Calculated properties

MS2 predicts that HfZrTi2O8 (space group Cmm2) (+0.5% uniaxial strain along [100]) has a hole eff. mass (directional harmonic avg.) of 2.327 m0.
rSCAN gives BaSrHf2O6 (space group R3m) (remark: doubtful) a conduction-band effective mass of 0.48 m0.
When GaSe (P63/mmc) is measured, the density is 5.03 g/cm³ (hexagonal) and a = 3.76, c = 15.94 Å (X-ray diffraction). PBE+D3(BJ) gives beta-GaSe (space group P63/mmc) a volumetric mass density of 5.033 g/cm^3, a mean nearest-neighbor separation of 2.460 Å, an a-axis length of 3.770 Å, a c of 15.94 Å and a smallest separation between any gallium atom and another atom of 2.443 Å.
Experimentally, Al3Lu (Pm-3m) has a = 4.187 Å (powder). PBEsol gives L12 Al3Lu (space group Pm-3m) an a-axis length of 4.165 Å, a volumetric mass density of 5.883 g/cm^3, a mean nearest-neighbor separation of 2.945 Å, a minimum distance from Lu to its nearest neighbors of 2.945 Å and a maximum first-shell bond length around lutetium of 2.945 Å.
LDA gives Te2MoO9 (space group Cmmm) a computed smallest valence-to-conduction band gap at the same k-point of 1.415 eV.
r²SCAN predicts that TaTiC2 (space group P2/m) ([001] axis strained uniaxially by -0.75%) has a maximum first-shell bond length around titanium of 2.222 Å and a mean strain normal to the load axis of 0.171 %.
GW (G₀W₀@PBE) gives CaFCl (space group P4/nmm) a computed energy band gap of 8.84 eV.
r²SCAN gives In4AlNP4 (space group R3m) a formation energy per atom of -0.22 eV atom⁻¹.